Computed values

NiAuIn [#74] was studied in DFT-PBEsol (remark: without LO-TO splitting), where its top zone-centre optical mode equals 254 cm-1.

CaLaAsTe [#160] was studied in rev-vdW-DF2, where its computed E_g (direct) equals 1.290 eV.

Within PET-OMat-S (machine-learned potential), Y4ScAl5 [#123] is found to have a bulk modulus of 66 GPa.

SrInClBr2 [#11] (+1.2% isotropic strain within the (001) plane) was studied in DFT-r2SCAN, where its length of lattice vector a equals 7.814 Å, its b-axis lattice constant equals 4.770 Å, its c lattice constant equals 9.372 Å, its density equals 3.784 g/cm3, its average nearest-neighbor distance equals 3.046 Å and its minimum distance from Sr to its nearest neighbors equals 2.951 Å.

Within DFT-PBEsol, Ca4SrO5 [#87] is found to have a bulk modulus of 110 GPa.

Sc4CS3 [#65] was studied in DFT-HSE06, where its formation energy from the elements equals -1.82 eV/atom.

Within DFT-HSE06, Ba2SrMg [#65] is found to have an atomic volume of 52.3 Å³/atom.

LaYSc2Au4In4 [C2/m] was studied in DFT-PBEsol, where its atomic volume equals 21.8 Å³/atom.

Within HSE03+SOC, Li2AgSO4F [#111] (remark: doubtful: the cell and its end members may not have kept one structure) is found to have a ΔE_mix vs. P-43m Ag3SO4F and P-43m Li3SO4F of 52.93 meV per atom.

Within HSE06+D3(BJ), VBrCl [P3m1] (remark: not the ground state) is found to have a formation energy from the elements of -1.74 eV/atom.

Within DFT-r2SCAN, HgCd2S2Se [#44] (remark: without LO-TO splitting) is found to have a top zone-centre optical mode of 274 cm-1.

As measured, YVO4 (zircon, I41/amd) at ambient pressure has a band gap of 3.8 eV (single crystal, optical absorption and reflectance). Within GLLB-SC, wakefieldite (YVO4) (pressurized to 1.5 GPa) is found to have a computed band-gap energy of 4.91 eV.

HfTiSe2Te2 [#10] (uniaxially strained by -1% along [010]) was studied in r2SCAN+D3(BJ), where its atomic volume equals 26.4 Å³/atom.

Within DFT-HSE06, Cd3Zn2S4Se [#160] (uniaxially strained by -1% along [11-20]) (remark: without LO-TO splitting) is found to have a top zone-centre optical mode of 331 cm-1.

MgCd3S2Te2 [#6] was studied in DFT-PBEsol (remark: without LO-TO splitting), where its top zone-centre optical mode equals 338 cm-1.

K2LiBi [#63] was studied in SCAN, where its computed band-gap energy equals 0.65 eV.

CsPbInCl6 [#149] was studied in AM05, where its G_VRH equals 3.98 GPa, its Young's modulus (Voigt–Reuss–Hill average) equals 10.70 GPa, its C11 equals 22.57 GPa, its C12 equals 14.82 GPa and its C13 equals 7.23 GPa.

Rb2ZrF4Cl2 [#12] was studied in DFT-r2SCAN, where its density equals 3.348 g/cm3, its average nearest-neighbor distance equals 2.312 Å, its b-axis lattice constant equals 6.305 Å, its c lattice constant equals 5.204 Å, its cell angle beta (conventional cell) equals 93.78 degrees and its ⟨d⟩ from the Zr site to its 4 NNs equals 1.997 Å.

Within DFT-r2SCAN, CsRb2ReO4 [#82] (+1.6% isotropic strain within the (001) plane) is found to have an ε_zz (z normal to the (001) plane) of -2.532 %.

Within DFT-PBEsol, CaPdAlGe [#160] (remark: without LO-TO splitting) is found to have a top zone-centre optical mode of 328 cm-1.

Within DFT-PBEsol, KCu2As2 [I4/mmm] is found to have an electron-phonon resistivity at 300 K of 20.4 uOhm cm.

SrYPt2Ga2 [P-3m1] was studied in MACE-MPA-0 (machine-learned potential), where its bulk modulus equals 69 GPa.

Pd3Rh [#221] was studied in DFT-r2SCAN, where its computed band-gap energy equals 0.00 eV.

KNaLiVTe4 [I-4] was studied in DFT-HSE06, where its computed band-gap energy equals 1.30 eV.